Simulation summary

We ran GFN1-xTB (tight binding) on Ge8Si7C in Cm and found that its volume is 21.4 Å³/atom. When the aluminum ruthenium iron oxide Al2RuFeO6 in C2/m, monoclinic is calculated with GGA-PBE, the net moment is 0.28 μB/atom. We ran PET-OMat-S (machine-learned potential) on the palladium cobalt ruthenium germanide PdCo2RuGe2 in P-6m2, hexagonal and found that its volume is 13.4 Å³/atom. We ran MACE-MPA-0 (machine-learned potential) on Ba2PSbO6 in Fm-3m, cubic and found that its lowest optical phonon at the zone centre (negative if imaginary) is -191.4 cm⁻¹. When CoCuAl in I4mm is calculated with MS2 (remark: doubtful), the density of states within about 0.2 eV of the Fermi level is 0.419 states/eV per atom. When Y2PTe2S in P-3m1, trigonal is calculated with r²SCAN, the density of states within about 0.2 eV of the Fermi level is 1.001 states/eV per atom. When the indium tin telluride InSnTe2 in P4/mmm, tetragonal is calculated with DFT-LDA (remark: doubtful: it includes the strain energy of another functional's geometry), the energy of formation is -0.26 eV/atom. When a nanosheet of ordered GaTe0.5Se0.5 is calculated with GGA-PBEsol (remark: doubtful), the ionization energy is 5.11 eV. When TiSn3S4Se4 in P3m1, trigonal is calculated with PET-MAD-S 1.6+D3(BJ) (machine-learned potential), the energy of formation is -0.72 eV/atom. We ran GGA-PBEsol on the cobalt zirconium silicide Co2ZrSi6 in P-3m1, trigonal ((11-20) in-plane biaxial strain of +1%) and found that its volume is 14.6 Å³/atom. When ordered InP0.6Sb0.4 in Cm, monoclinic ((001) in-plane biaxial strain of +2.4%) is calculated with r²SCAN+rVV10, the energy relative to the unstrained cell is 9.263 meV/atom and the mean in-plane stress, positive in tension is 2.128 GPa. We ran DFT-LDA on Ti2SiGe in Pmmm (+0.8% uniaxial strain along [100]) and found that its density of states within about 0.2 eV of the Fermi level is 0.582 states/eV per atom. When Cr2OSe in P-4m2 is calculated with r²SCAN (remark: not the ground state), the density of states within about 0.2 eV of the Fermi level is 0.113 states/eV per atom, the spin polarisation near the Fermi level is -5.43 % and the largest spin moment on one atom is 2.339 μB. When ZrTaTi2Si4 in Pmmm (at 6 GPa) is calculated with GGA-PBEsol, the lattice constant a is 3.599 Å, the lattice constant b is 4.342 Å, the lattice constant c is 7.539 Å, the density is 6.768 g/cm³, the mean distance to the nearest neighbour is 2.590 Å and the shortest distance from Si to its first shell of neighbours is 2.574 Å. We ran GGA-PBE on CsCl-type RuZr and found that its energy of formation is -0.65 eV/atom. When it is measured, the formation enthalpy is -150 kJ/mol (calorimetry). We ran GW (G0W0@PBE) on Ga2AlP3 in I-4m2 (at 8 GPa) and found that its calculated band gap is 2.12 eV. We ran rev-vdW-DF2 on AuO2F6 in P-1 (at 8 GPa) and found that its density of states within about 0.2 eV of the Fermi level is 0.778 states/eV per atom. We ran MACE-MPA-0+D3(BJ) (machine-learned potential) on cubic perovskite lanthanum aluminum oxide and found that its lowest optical phonon at the zone centre (negative if imaginary) is 139.3 cm⁻¹. We ran GGA-PBEsol on ZrPb2GeO6 in Amm2, orthorhombic ((100) in-plane biaxial strain of -2.4%) (remark: without LO-TO splitting) and found that its top optical phonon is 723 cm-1. When Li2TaNbS6 in R3 (+1% biaxial strain in the (0001) plane) is calculated with GGA-PBE, the mean electron mass is 0.55 m_e. When ordered InAs0.4Sb0.6 in R3m, rhombohedral (under 1 GPa) is calculated with GGA-PBE, the lattice constant a is 4.538 Å, the lattice constant c is 55.43 Å, the density is 5.489 g/cm³, the mean distance to the nearest neighbour is 2.745 Å, the shortest distance from Sb to its first shell of neighbours is 2.810 Å and the longest distance from Sb to its first shell of neighbours is 2.861 Å. We ran GGA-PBEsol on ordered W0.5Mo0.5N in Pmc21, orthorhombic ((100) in-plane biaxial strain of +3%) and found that its volume is 10.3 Å³/atom. When intermetallic V3PtZn8 in P4/mmm, tetragonal is calculated with GGA-PBE (remark: not the ground state; doubtful), the density of states within about 0.4 eV of the Fermi level is 0.648 states/eV per atom, the spin polarisation near the Fermi level is 17.31 % and the largest spin moment on one atom is 1.283 μB. We ran GGA-PBEsol on In2Te5 (diindium pentatelluride) in I4/m, tetragonal (remark: without LO-TO splitting) and found that its top optical phonon is 187 cm-1. We ran GGA-PBEsol on nitratine (nitrate of soda) in R-3c, rhombohedral ((0001) in-plane biaxial strain of -0.75%) and found that its static permittivity is 5.5. As measured, unstrained NaNO3 (R-3c) has a static permittivity of 6.85 (powder, 292 K, radio-frequency dielectric measurement). We ran GGA-PBEsol on intermetallic Bi3Cu3Sn2 in Pmm2, orthorhombic and found that its volume is 22.7 Å³/atom. We ran GGA-PBEsol on the tantalum titanium carbide Ta5TiC6 in C2/m, monoclinic ((001) in-plane biaxial strain of -1.2%) and found that its calculated band gap is 0.00 eV. We ran GGA-PBEsol on a nanosheet of HgSnSeTe (in-plane εxx = εyy = +0.75%) (remark: doubtful) and found that its ionization energy is 4.77 eV. When Nb4BCS2 in P-3m1, trigonal is calculated with r²SCAN (remark: doubtful: it includes the strain energy of another functional's geometry), the energy of formation is -0.92 eV/atom. We ran GGA-PBEsol on Pt10Tl2AsP in Pmmm and found that its volume is 16.2 Å³/atom. We ran GGA-PBEsol on ordered MgS0.5Se0.5 in P3m1, trigonal and found that its calculated smallest direct gap is 2.745 eV. When ordered Ga0.5Al0.5Sb0.75As0.25 in R3m, rhombohedral is calculated with MACE-MPA-0 (machine-learned potential) (remark: without LO-TO splitting), the top optical phonon is 325 cm-1.